Computed values

## rock salt SrTe (space group #225)
HSE06 hybrid DFT results
theoretical Eg: 2.62 eV
measured: smallest direct gap 3.6 eV (optical spectroscopy)

## hexagonal ZrSiC₂ (space group #186)
HSE06@PBE results
theoretical Eg: 1.60 eV

## rhombohedral LaYAl₂O₆ (space group #155), uniaxial strain ε = -2% along [0001]
HSE06@PBE results
theoretical Eg: 6.65 eV

## monoclinic HfGe₂SiO₈ (space group #12)
HSE06 hybrid DFT results
theoretical Eg: 4.37 eV

## perovskite BaZrS₃ (space group #62), biaxial ε∥ = -1.5%, (010) plane
HSE06@PBE results
theoretical Eg: 2.04 eV
measured: unstrained BaZrS3 (distorted perovskite, Pnma): band gap 1.7 eV (powder, photoluminescence and diffuse reflectance)

## tetragonal Ba₂SnTiO₆ (space group #123), with the lattice vectors of Sr₂SnTiO₆
rSCAN results
theoretical Eg: 2.29 eV

## rock salt SnTe (space group #225)
r2SCAN meta-GGA results
remark: doubtful: the gap is so narrow that the bands may be crossed or inverted
theoretical Eg: 0.13 eV
measured: band gap 0.3 eV (rock-salt, 0 K, direct)

## cubic LuS (space group #216)
WC results
theoretical Eg: 0.00 eV

## orthorhombic Ag₂S (space group #63), biaxial ε∥ = -2.4%, (001) plane
HSE06@PBE results
theoretical Eg: 2.20 eV
measured: unstrained Ag2S (P21/c): band gap 0.92 eV (powder, diffuse reflectance spectroscopy)

## rhombohedral YAlO₃ (space group #155), biaxial ε∥ = +1%, (0001) plane
DFT (PBE) results
theoretical Eg: 3.98 eV

## MgHg2Zn2O5 (space group C2/m)
PW91 results
theoretical Eg: 0.00 eV

## orthorhombic Ge₂SbNbO₆ (space group #38)
DFT (PBEsol) results
theoretical Eg: 1.61 eV

## monoclinic As₂Sb₂Se₃Te₃ (space group #8), at a pressure of 4.5 GPa
DFT-LDA results
theoretical Eg: 0.00 eV

## tetragonal NbAs (space group #109), biaxial ε∥ = -2%, (110) plane
SCAN results
theoretical Eg: 0.00 eV
measured: unstrained NbAs (I41md): band gap 0 eV (metallic, no gap)

## orthorhombic NbMo₃ (space group #65), uniaxial strain ε = +2% along [010]
r2SCAN meta-GGA results
theoretical Eg: 0.00 eV

## TiVC2 (space group R-3m), +1.12% shear strain between [1-100] and [0001]
LDA (VWN) results
theoretical Eg: 0.00 eV

## trigonal ZnSiN₂ (space group #156)
HSE06 hybrid DFT results
theoretical Eg: 2.00 eV

## Pt4SSe4Te3 (space group Cm), +1.2% biaxial strain in the (001) plane
vdW-DF-cx results
theoretical Eg: 0.00 eV

## monoclinic Hg (space group #12)
r2SCAN meta-GGA results
theoretical Eg: 0.27 eV
measured: Hg (solid, R-3m): band gap 0 eV (a metal, no gap)

## WS2, sheet, -2% biaxial strain in its plane
HSE06 hybrid DFT results
theoretical Eg: 2.49 eV

## monoclinic Ga₂Al₂P₃As (space group #6), biaxial ε∥ = +2.4%, (100) plane
HSE06@PBE results
theoretical Eg: 1.88 eV

## orthorhombic Ti₂SiGe (space group #47), biaxial ε∥ = -1.5%, (001) plane
DFT-LDA results
theoretical Eg: 0.00 eV

## monoclinic Si₅Ge₂Sn₃ (space group #8), biaxially strained by +3% in the (001) plane, cell otherwise fixed
DFT (PBEsol) results
theoretical Eg: 0.00 eV

## Al3GaP2As2 (space group Fmm2)
GW (G0W0 from PBEsol) results
theoretical Eg: 1.87 eV